Computed values

Calculations on the (100) facet of AuSnSb2 in #65 (film thickness 11.8 Å) with r²SCAN yield a surface energy of 0.3 J/m2.

Calculations on TiNiAl2 in #156 with HSE06 yield a density of states within about 0.4 eV of the Fermi level of 0.368 states/eV per atom.

Calculations on a nitrogen-on-carbon substitution (next to 4 Si) in GeSi2C2Sn in #25 (on 1 of 8 sublattice sites) with r²SCAN yield a density of states within about 0.4 eV of the Fermi level of 0.177 states/eV per atom.

Calculations on a sodium-on-tin substitution in rutile SnO2 (doped with 25% sodium) with r²SCAN yield a lattice constant a of 4.839 Å, a lattice constant c of 3.294 Å, a mean distance from the doped site to its 6 nearest neighbours of 2.242 Å and a change in volume per atom of 6.333 %.

With PBEsol, we obtain for a palladium-on-nickel substitution (site 2 of 3) in Pt5Ni7 in #12 (on 1 of 21 sublattice sites) a lattice constant a of 7.373 Å, a lattice constant b of 7.480 Å, a lattice constant c of 5.809 Å, a mean distance from the doped site to its 12 nearest neighbours of 2.637 Å and a change in volume per atom of 0.895 %.

With HISS+SOC, we obtain for a chromium-on-vanadium substitution in TaNb2VN4 in #187 (on 1 of 4 sublattice sites) a density of states within about 0.4 eV of the Fermi level of 0.095 states/eV per atom.

Calculations on Mn4AlZn3 in #139 with r²SCAN yield a density of states within about 0.4 eV of the Fermi level of 0.600 states/eV per atom, a spin polarisation near the Fermi level of -42.96 %, a largest spin moment on one atom of 3.483 μB and an energy of mixing from MnAl and MnZn in the P4/mmm structure of 15.63 meV/atom.

With PBEsol+DMFT, we obtain for a (001)-oriented film of Ta2Rh2In (~8 Å thick, indexed on the ordered crystal's axes, outermost Ta replaced by V) a calculated band gap of 0.0 eV.

Calculations on the (100) facet of Mg2CdZn2Te5 in #119 (film thickness 8.9 Å) with HSE03 yield an electron affinity of 3.3 eV.

With PBEsol, we obtain for the (010) facet of BiGaSe3 in #11 (film thickness 15.6 Å) (remark: doubtful: the cells may differ in a second way, such as a distortion that only some of them made, so their differences needn't come from the stated change) a surface energy of 0.2 J/m2.

Calculations on Ca12SnSi3O4 in #6 with r²SCAN yield a density of 2.916 g/cm³, a mean distance to the nearest neighbour of 2.536 Å, a lattice constant a of 6.700 Å, a lattice constant b of 9.477 Å, a lattice constant c of 6.708 Å and a β of the conventional cell of 90.07 °.

With TPSSh, we obtain for Pb3Zr2TiO9 in #156 a calculated widest gap near the Fermi level of 3.692 eV and a calculated gap between filled and empty levels of 3.692 eV.

With MS-PBEl, we obtain for an arsenic-on-germanium substitution in Y5Ge3 in #193 (on 1 of 12 sublattice sites) a density of states within about 0.4 eV of the Fermi level of 0.575 states/eV per atom.

With PET-MAD-S 1.6 (machine-learned potential), we obtain for K2NbCl2Br4 in #12 a formation energy of -1.7 eV/atom.

Calculations on a neutral lanthanum monovacancy in La2Pt2Au in #127 (30 atoms/cell) with r2SCAN+SOC yield a density of states within about 0.4 eV of the Fermi level of 0.479 states/eV per atom.

Calculations on Heusler YAu2In in Fm-3m with r²SCAN yield a density of states within about 0.2 eV of the Fermi level of 0.400 states/eV per atom and a mean Fermi velocity of 8.982 10⁵ m/s.

Experiment gives In7Te10 (R32) a = 14.873, c = 18.91 Å (diffraction). Calculations on In7Te10 in #155 with r²SCAN yield a lattice constant a of 15.27 Å and a lattice constant c of 19.21 Å.

Calculations on W substituting for Mo in VMo2CrN4 in P-6m2 (1 in 8) with PBEsol yield a density of states within about 0.4 eV of the Fermi level of 0.475 states/eV per atom.

Calculations on the (110) facet of TiRh5Ga4 in #123 (film thickness 4.2 Å) with r2SCAN+SOC (remark: doubtful: it includes the strain energy of another functional's geometry) yield a surface energy of 1.7 J/m2.

With PBEsol, we obtain for a zinc-on-palladium substitution (site 1 of 5) in MgHf3Pd12 in #123 (on 1 of 24 sublattice sites) a substitution energy of -0.7 eV.

Calculations on the (010) surface of Rb2SnZn2Te4 in C2/m (8.9 Å film) with vdW-DF3-opt1 yield an electron affinity of 3.2 eV.

Calculations on Ca4Ag2BiSbS8 in #12 with PBEsol yield a volume of 22 Å³/atom.

With LDA, we obtain for Ti5Au2Al in I4/mmm a density of states within about 0.4 eV of the Fermi level of 1.051 states/eV per atom.

With HSE06, we obtain for a sulfur-on-nitrogen substitution (site 2 of 2) in Ga6N2PAs3 in #1 (on 1 of 4 sublattice sites) a density of states within about 0.4 eV of the Fermi level of 0.084 states/eV per atom.

Calculations on a neutral phosphorus monovacancy in K4AgAuP2 in #12 (32-atom cell, chemical potentials of the pure elements) with r2SCAN+D3(BJ) yield a formation energy of 3.3 eV.

With HSE06, we obtain for a (11-20) film of CuFeSb (about 8 Å thick, with Ag for the outermost Cu) (remark: doubtful) a work function of 4.4 eV.

With r²SCAN, we obtain for the (010) facet of RhCoCuAl3 in #38 (film thickness 4.1 Å) a density of states within about 0.2 eV of the Fermi level of 0.564 states/eV per atom.

Calculations on Sc2S3 in #2 with r²SCAN yield a lattice constant a of 6.410 Å, a lattice constant b of 6.411 Å and a lattice constant c of 12.27 Å.

With LDA, we obtain for the (100) facet of KBiO2 in #15 (film thickness 9.6 Å) an electron affinity of 3.6 eV.

Calculations on Sc4O in Cmce with MACE-MPA-0 (machine-learned potential) yield a volume of 19 Å³/atom.

Calculations on a neutral B interstitial in Fe3C in P6322 (24-atom cell) with PBEsol yield a density of states within about 0.4 eV of the Fermi level of 0.849 states/eV per atom, a spin polarisation near the Fermi level of -27.37 %, a net spin moment of the cell of 30.29 μB and a largest spin moment on one atom of 1.884 μB.

With LDA, we obtain for a 2D sheet of Hf3Zr2S4Se6 an ionization potential of 6.0 eV.